Q: What does r2SCAN meta-GGA give for tantalum chromium nitride (TaCrN₂) (space group P4/mmm) (remark: doubtful)?
A: The mean Fermi velocity is 6.420 10⁵ m/s.

Measurements on InCrO3 (Pnma) find an ordered moment of 2.5 μB (for Cr, at 1.5 K, by neutron diffraction, on a polycrystal).
Task: estimate the r2SCAN meta-GGA result for indium chromium oxide (InCrO₃) (space group Pnma).
Answer: largest spin moment on one atom 2.840 μB

Q: What does DFT-LDA give for MnAuSb (space group P4/nmm)?
A: The net moment is 0.00 μB/atom.

Q: What does rev-vdW-DF2 give for rhenium hexachloride (space group R3̄) (uniaxial strain ∥ [0001]: -3%)?
A: The net moment is 0.14 μB/atom.

Task: estimate the DFT (PBEsol) result for Hf₃Si₃N₈ (space group C2).
Answer: mean electron mass 0.63 m_e

Task: estimate the EAM (force field) result for Pt₄Pd intermetallic (space group R3̄m) (biaxial ε∥ = +0.8%, (0001) plane).
Answer: energy relative to the unstrained cell 2.034 meV/atom and mean in-plane stress, positive in tension 2.649 GPa

Task: estimate the optB88-vdW result for PbHg4Se5 (space group I4/mmm) (at 3 GPa).
Answer: density of states within about 0.2 eV of the Fermi level 0.356 states/eV per atom

As measured, CdS (Fm-3m) has a = 5.464 Å (powder). As measured, CdS (greenockite, P63mc) has a density of 4.8 g/cm³ (specific gravity of mineral).
Task: estimate the PBE+D3(BJ) result for rock salt cadmium sulfide (space group Fm3̄m).
Answer: density 5.997 g/cm³, mean distance to the nearest neighbour 2.715 Å, lattice constant a 5.429 Å and shortest distance from Cd to another atom 2.715 Å

Q: What does MACE-MPA-0 (machine-learned potential) give for ordered Mg₀.₅Zn₀.₅O (space group R3̄m) (uniaxial strain ∥ [112̄0]: -1%)?
A: The lowest optical phonon at the zone centre (negative if imaginary) is 102.7 cm⁻¹.

Q: What does DFT (PBEsol) give for lanthanum yttrium aluminum selenide (LaYAl₂Se₆) (space group R32)?
A: The energy of formation is -1.26 eV/atom.

Q: What does DFT (PBEsol) give for ordered Mg₀.₅Cd₀.₅GaAlO₄ (space group Imm2) (+2% strain along [100], no Poisson relaxation)?
A: The computed smallest direct gap is 2.663 eV.

Q: What does PET-OMat-S (machine-learned potential) give for MgSc4CdAl2 (space group R-3m) (-3% biaxial strain in the (10-10) plane)?
A: The energy relative to the unstrained cell is 17.48 meV/atom and the mean in-plane stress, positive in tension is -4.534 GPa.

Task: estimate the revTPSS result for Pb2CdSn3Te6 (space group P4/mmm) (-1% uniaxial strain along [110]).
Answer: computed band gap 0.00 eV

Q: What does DFT (PBEsol) give for PbSnPF (space group Amm2) (2 GPa)?
A: The volume is 21.3 Å³/atom.

Task: estimate the r2SCAN meta-GGA result for ordered Sn₀.₅Ge₀.₁₂₅Si₀.₃₇₅ (space group Pmm2) (biaxial ε∥ = -2.4%, (010) plane).
Answer: energy relative to the unstrained cell 13.78 meV/atom and mean in-plane stress, positive in tension -3.278 GPa

Task: estimate the DFT (PBE) result for ordered Sc₀.₅Ga₀.₅N (space group P4/mmm).
Answer: elastic constant C44 148.3 GPa

Measurements on GaN (wurtzite, P63mc) find a density of 6.1 g/cm³ (300 K).
Q: What does DFT (PBE) give for NaCl-type gallium nitride?
A: The density is 7.152 g/cm³, the mean distance to the nearest neighbour is 2.134 Å, the lattice constant a is 4.268 Å and the shortest distance from Ga to another atom is 2.134 Å.

Q: What does RPBE give for strontium gallium vanadium oxide (Sr₂GaVO₆) (space group Fm3̄m)?
A: The mean electron mass is 1.59 m_e.

Q: What does PET-OMat-S+D3(BJ) (machine-learned potential) give for ordered HgS₀.₅Se₀.₅ (space group Pmc2₁)?
A: The volume is 27.7 Å³/atom.

Q: What does SevenNet-l3i5 (machine-learned potential) give for Ta3NbTi2C6 (space group Pm) (+0.75% biaxial strain in the (001) plane)?
A: The volume is 11.0 Å³/atom.

Q: What does DFT (PBEsol) give for Na2Cu4S3 (space group C2/m) (+1.2% biaxial strain in the (010) plane)?
A: The energy relative to the unstrained cell is 1.323 meV/atom and the mean in-plane stress, positive in tension is 1.124 GPa.

Q: What does PET-OMat-S (machine-learned potential) give for indium gold oxide (InAuO) (space group Cmme) (3 GPa)?
A: The volume is 20.2 Å³/atom.

Task: estimate the DFT-LDA result for zirconium nickel silicide (ZrNiSi₂) (space group Pmn2₁) (remark: doubtful: it includes the strain energy of another functional's geometry).
Answer: energy of formation -0.67 eV/atom

Task: estimate the MACE-MPA-0 (machine-learned potential) result for SnHfSi₂O₈ (space group Cm).
Answer: energy of formation -2.64 eV/atom

Task: estimate the PET-OMat-S (machine-learned potential) result for In7PAs6 (space group R3) (-1.5% biaxial strain in the (11-20) plane).
Answer: volume 28.6 Å³/atom

Task: estimate the DFT (PBE) result for LaZnTl intermetallic (space group P6₃/mmc).
Answer: density of states within about 0.2 eV of the Fermi level 0.702 states/eV per atom

Task: estimate the HSE06 hybrid DFT result for a sheet of Sb₂Se₂Te.
Answer: computed smallest direct gap 1.396 eV

Task: estimate the MACE-MPA-0+D3(BJ) (machine-learned potential) result for LiScO2 (space group P41212).
Answer: bulk modulus 71 GPa

When CsI (Pm-3m) is measured, the band gap is 6.37 eV.
Q: What does GW (G0W0 from PBE) give for CsCl-type cesium iodide (space group Pm3̄m)?
A: The computed band gap is 5.49 eV.

Task: estimate the DFT (PBE) result for MnP-type nickel monosilicide (space group Pnma) (biaxial ε∥ = -1%, (001) plane).
Answer: longest distance from Ni to its first shell of neighbours 2.711 Å and strain normal to the (001) plane 0.894 %

Q: What does SevenNet-l3i5 (machine-learned potential) give for potassium silver selenide (K₅AgSe₃) (space group P6̄2m)?
A: The bulk modulus is 20 GPa.

Task: estimate the DFT (PBEsol) result for LiAgMgTe2 (space group C2/m).
Answer: density of states within about 0.2 eV of the Fermi level 0.259 states/eV per atom